tetragonal lanthanum carbide
functional: PBEsol
theoretical bandgap: 0.00 eV
experiment: band gap = 0 eV (a metal, no gap)

CuAl4 (space group C2/m)
functional: PBEsol
theoretical bandgap: 0.00 eV

cadmium metatitanate (space group R3c)
functional: HSE06
theoretical bandgap: 4.09 eV
experiment: CdTiO3 (Pnma): band gap = 2.8 eV (powder, diffuse reflectance)

Cu3CoCd2Mg2 (space group P4mm), superlattice with 1/1 periodicity
functional: r2SCAN
theoretical bandgap: 0.00 eV

InTi2 (space group Cmcm)
functional: HSE06
theoretical bandgap: 0.00 eV

Sr3NBi (space group P63/mmc)
functional: HSE06
theoretical bandgap: 0.82 eV
experiment: Sr3NBi (Pm-3m): optical gap = 0.89 eV (at an unstated temperature, by diffuse reflectance, on a powder)

SrBaSe4Te2 (space group P-4), superlattice with 1/1 periodicity
functional: WC
theoretical bandgap: 1.04 eV

Al2Ti2PtRh2 (space group R3m), superlattice with 1/1 periodicity
functional: HSE06
theoretical bandgap: 0.89 eV